Benchmark for ThCr2Si2-type LaCo2P2 (I4/mmm)

Highest zone-center phonon (calculated without LO-TO splitting): lab: 347.6 cm⁻¹ (single crystal, Raman) | calculated: r²SCAN 374.1 cm⁻¹; MACE-MPA-0 (machine-learned potential) 351.4 cm⁻¹; PBEsol 385.6 cm⁻¹
Lattice constant c: lab: 11.04 Å (ThCr2Si2-type, uncollapsed tetragonal, single crystal, X-ray diffraction); 10.998 Å (20 K, variable-temperature powder X-ray diffraction); 11.041 Å (tetragonal layered ThCr2Si2-type, powder, diffraction) | calculated: PBE 11.17 Å; PBEsol 11.08 Å; r²SCAN 11.02 Å